| compound | symmetry | case | functional | calculated smallest direct gap [eV] | lab value |
|---|---|---|---|---|---|
| ordered Mg0.5Zn0.5O | R-3m | +5.4% shear, axes [0001] and [11-20] | HSE06 hybrid DFT | 4.749 | Mg0.5Zn0.5O (alloy, P63mc): band gap 4.5 eV (film) |
| Ca3SiO | Imma | -2% (001) biaxial strain | r2SCAN meta-GGA | 0.192 | unstrained Ca3SiO (Imma): band gap 0.87 eV (powder, diffuse reflectance) |
| ordered Mg0.25Hg0.75Se | P-43m | lattice parameters set to MgHg3S4 values | HSE06 hybrid DFT | 1.106 | - |
| MgCd3Te4 | P3m1 | - | DFT (PBEsol) | 0.967 | - |